Computed values

[r2SCAN] VHf2TaSi4 (space group Pmmm), at 3 GPa: N(E) within ~0.2 eV of EF = 0.442 states/eV per atom
[EAM (force field)] Ta4 W5 (space group P-3m1, No. 164): bulk modulus B = 249 GPa
[SevenNet-0+D3(BJ) (machine-learned potential)] Cd1 Mn1 Se2 (space group R3m, No. 160) (remark: not the ground state): ΔEf = -0.48 eV per atom
[LDA] Pd7PbSb2 (space group Fmmm): ΔEf = -0.35 eV per atom
[vdW-DF2] As1 Bi1 Cs3 K2 Rb1 (space group P3m1, No. 156): ΔEf = -0.44 eV per atom
[rev-vdW-DF2] HgCN2 (mercury(II) cyanamide) (space group P2_1/c, No. 14), at p = 8 GPa: mean atomic volume = 12.9 Å^3/atom; vs measured: HgCN2 (P21/c) at ambient pressure: volume = 15.25 Å³/atom (diffraction)
[rev-vdW-DF2] Fe1 Pt4 Zn1 (space group P4/mmm, No. 123): net magnetization = 0.59 μB per atom
[HSE06] CmCl3 (space group P6_3/m, No. 176), shear strain of +2.4% between the [11-20] and [1-100] directions: calculated energy gap = 5.42 eV
[PBEsol] Co1 Mo7 (space group Im-3m, No. 229): N(E) within ~0.2 eV of EF = 0.970 states/eV per atom, spin polarization P close to the Fermi level = -2.27 %, largest single-site spin moment (m_max) = 1.295 Bohr magnetons
[GW (G₀W₀@PBE)] CdI2-type palladium ditelluride, shear strain of +2.25% between the [0001] and [1-100] directions: calculated energy gap = 0.00 eV; vs measured: unstrained PdTe2 (P-3m1): band gap = 0 eV (a metal, no gap)
[TM] SrPbMgH6 (space group P3m1), +1.2% shear strain between [0001] and [1-100]: photon energy at which the absorption coefficient reaches 10 μm⁻¹ = 3.007 eV, reflectance R at λ = 589 nm = 24.85 %, index of refraction at 589 nm = 2.988, 589 nm extinction coefficient = 0.000, index of refraction at 193 nm = 1.535, 193 nm extinction coefficient = 1.701
[r2SCAN] TaAs2 (space group C2/m), -3% uniaxial strain along [010]: a = 9.405 Å, unit-cell edge length b = 3.319 Å, c = 7.840 Å, crystallographic density Dx = 10.31 g/cm³, mean nearest-neighbour distance = 2.595 Å, min. Ta–1NN distance = 2.651 Å; vs measured: TaAs2 (C2/m): a = 9.329, b = 3.385, c = 7.753 Å (powder XRD, on the paper's own axes); unstrained TaAs2 (NbAs2 type, C2/m): density = 10.34 g/cm³ (X-ray density, X-ray diffraction)